Experiment gives undoped Te (helical chains) a band gap of 0.33 eV. Within optPBE-vdW, Sb substituting for Te (site 2 of 4) in Te (P212121) (1 in 32) is found to have a theoretical largest spacing between adjacent energy levels near the Fermi level of 0.528 eV and a theoretical energy of the lowest unoccupied state relative to the highest occupied state of 0.000 eV.
As measured, GaP0.75As0.25 (alloy, F-43m) has a band gap of 2.12 eV (300 K, indirect, single-crystal epitaxial film, optical measurement). Within DFT-HSE06, the point defect P$_{As}^{0}$ in orthorhombic As1 Ga4 P3 (No. 17) (32-atom cell) is found to have a theoretical largest spacing between adjacent energy levels near the Fermi level of 2.142 eV and a theoretical energy of the lowest unoccupied state relative to the highest occupied state of 2.142 eV.
monoclinic Si11 Sn1 (No. 6) was studied in HSEsol, where its theoretical largest spacing between adjacent energy levels near the Fermi level equals 0.731 eV and its theoretical energy of the lowest unoccupied state relative to the highest occupied state equals 0.731 eV.
The point defect V$_{N}^{0}$ (next to 1 C) in monoclinic CoC$_{6}$N$_{6}$H$_{8}$O$_{2}$ (No. 12) (46-atom cell) was studied in DFT-HSE06, where its theoretical largest spacing between adjacent energy levels near the Fermi level equals 3.556 eV, its theoretical energy of the lowest unoccupied state relative to the highest occupied state equals 3.556 eV, its net spin magnetic moment per cell equals 5 μB and its maximum spin magnetic moment on a single atom equals 2.736 μB.
Within DD-RSH-CAM, the point defect Nb$_{Li}^{0}$ (site 1 of 3) in monoclinic Li5 Nb1 O5 (No. 15) (44-atom cell) is found to have a theoretical largest spacing between adjacent energy levels near the Fermi level of 3.106 eV, a theoretical energy of the lowest unoccupied state relative to the highest occupied state of 2.607 eV, a net spin magnetic moment per cell of 2 μB and a maximum spin magnetic moment on a single atom of 0.873 μB.
In the lab, undoped K1 N2 Ta1 (Pbca) shows a band gap of 2.5 eV (powder, diffuse reflectance). Within RS-DDH, the point defect V$_{K}^{0}$ in tetragonal K1 N2 Ta1 (No. 122) (32-atom cell) (remark: doubtful: the k-mesh, or the interpolation on it, may be too coarse) is found to have a theoretical largest spacing between adjacent energy levels near the Fermi level of 3.554 eV.
Within DFT-HSE06, BaV2O6 (C2/m) is found to have a theoretical largest spacing between adjacent energy levels near the Fermi level of 4.471 eV and a theoretical energy of the lowest unoccupied state relative to the highest occupied state of 4.471 eV.
Within DFT-HSE06, monoclinic Ca1 Se4 Y2 (No. 10) is found to have a theoretical largest spacing between adjacent energy levels near the Fermi level of 2.014 eV and a theoretical energy of the lowest unoccupied state relative to the highest occupied state of 2.014 eV.
The point defect Ag$_{Cd}$ in tetragonal Cd1 Pb4 S5 (No. 79) (1 in 4) was studied in r2SCAN+SOC, where its theoretical largest spacing between adjacent energy levels near the Fermi level equals 0.637 eV and its theoretical energy of the lowest unoccupied state relative to the highest occupied state equals 0.000 eV.
Within DFT-r2SCAN, the point defect V$_{Sc}^{0}$ (site 2 of 2) in monoclinic Ge1 Sb1 Sc1 Te4 (No. 8) (42-atom cell) is found to have a theoretical largest spacing between adjacent energy levels near the Fermi level of 0.379 eV and a theoretical energy of the lowest unoccupied state relative to the highest occupied state of 0.000 eV.
Within DFT-HSE06, the point defect P$_{As}$ (site 2 of 4) in rhombohedral Al3 As6 Ga2 In1 (No. 146) (1 in 24) is found to have a theoretical largest spacing between adjacent energy levels near the Fermi level of 1.647 eV and a theoretical energy of the lowest unoccupied state relative to the highest occupied state of 1.647 eV.
Experiment gives ScVO4 (I41/amd) an optical gap of 3.49 eV (77 K, lowest band of the luminescence excitation spectrum). Within TASK, zircon ScVO$_{4}$ is found to have a theoretical largest spacing between adjacent energy levels near the Fermi level of 3.457 eV and a theoretical energy of the lowest unoccupied state relative to the highest occupied state of 3.457 eV.
Within SCAN, the point defect V$_{B}^{0}$ (site 3 of 5) in trigonal Al1 As2 B5 P4 (No. 156) (36-atom cell) is found to have a theoretical largest spacing between adjacent energy levels near the Fermi level of 0.497 eV and a theoretical energy of the lowest unoccupied state relative to the highest occupied state of 0.000 eV.
The point defect Se$_{S}$ (site 1 of 3) in monoclinic Rb2 S3 Si1 (No. 12) (16.7% Se) was studied in DFT-PBEsol, where its theoretical largest spacing between adjacent energy levels near the Fermi level equals 2.479 eV and its theoretical energy of the lowest unoccupied state relative to the highest occupied state equals 2.479 eV.
monoclinic Ga1 O3 Y1 (No. 15) was studied in DFT-HSE06, where its theoretical largest spacing between adjacent energy levels near the Fermi level equals 5.063 eV and its theoretical energy of the lowest unoccupied state relative to the highest occupied state equals 5.063 eV.
When undoped B2O3 (α, hexagonal, P3121) is measured, the band gap is 9.0 eV. Within DFT-HSE06, the point defect Br$_{O}$ (3-fold site) in B$_{2}$O$_{3}$-II (1 in 18) is found to have a theoretical largest spacing between adjacent energy levels near the Fermi level of 4.772 eV, a theoretical energy of the lowest unoccupied state relative to the highest occupied state of 2.261 eV, a net spin magnetic moment per cell of 1 μB and a maximum spin magnetic moment on a single atom of 0.144 μB.